Simulation summary

* SrCuSi (P-6m2), on the lattice of SrGaSi: r2SCAN ρλ perpendicular to the c-axis 11.10 10⁻¹⁶ Ω m², out-of-plane (c-axis) ρλ product 49.39 10⁻¹⁶ Ω m²
* LaPdTe (P-6m2): HSE06 frequency of the lowest Γ-point optical mode (negative values denote imaginary frequencies) 44.49 1/cm
* Zn7S3Te4 (Imm2), +4.5% shear, axes [001] and [100]: PBEsol frequency of the lowest Γ-point optical mode (negative values denote imaginary frequencies) 36.43 1/cm
* IrPd3Cu4 (P4/mmm): r2SCAN+SOC computed band-gap energy 0.00 eV
* zinc-blende BeS (F-43m), +1.5% biaxial strain in the (110) plane: DSH computed lowest direct bandgap 7.087 eV
* NaCaLaBr6 (P3), -2.25% (11-20) biaxial strain: HSE06 computed band-gap energy 4.90 eV
* Eu4SSe2Te (Cmmm): r2SCAN+SOC net magnetization 3.48 μB per atom
* ScPt2Zn (I4/mmm), under uniaxial strain of -2.25% in the [100] direction: PBEsol density of states N(E) averaged over approximately E_F ± 0.2 eV 0.297 states/eV per atom, Fermi velocity averaged over the Fermi surface 7.293 10⁵ m/s, energy difference ΔE with respect to the unstrained lattice 3.289 meV atom⁻¹, uniaxial stress (tension positive) -2.760 GPa
* Ge2Sn3 (R3m): r2SCAN mass density 5.525 g/cm³, mean nearest-neighbour (NN) spacing 2.658 Å, lattice constant a 4.404 Å, c lattice constant 53.84 Å, average of the 4 shortest interatomic distances from the Sn site 2.712 Å
* LuAg2In (Fm-3m): r2SCAN density of states N(E) averaged over approximately E_F ± 0.2 eV 0.322 states/eV per atom, Fermi velocity averaged over the Fermi surface 8.027 10⁵ m/s, ħω_p (directional average) 5.145 eV, orientation-averaged ρλ product 15.91 10⁻¹⁶ Ω m²
* Y2NbVO8 (I-4m2): r2SCAN+rVV10 m_e* 1.46 mₑ
* B33 NiTi, -0.5% (001) biaxial strain: r2SCAN volume 13.5 A^3/atom; vs expt.: unstrained NiTi (P21/m): volume = 13.64 Å³/atom (diffraction)
* CaRhAl5 (P4/mmm): r2SCAN heat of formation -0.50 eV atom⁻¹
* Cd3HgS2Te2 (R3m): HSE06 computed band-gap energy 0.51 eV
* YRh2NiB (P4/mmm), +1% uniaxial strain along [100]: PET-MAD-S 1.6 (machine-learned potential) energy difference ΔE with respect to the unstrained lattice 1.091 meV atom⁻¹, uniaxial stress (tension positive) 2.437 GPa
* PbCd2S2Se (Cmc21): PET-MAD-S 1.6 (machine-learned potential) (remark: without LO-TO splitting) maximum zone-center phonon frequency (no LO-TO splitting) 289 1/cm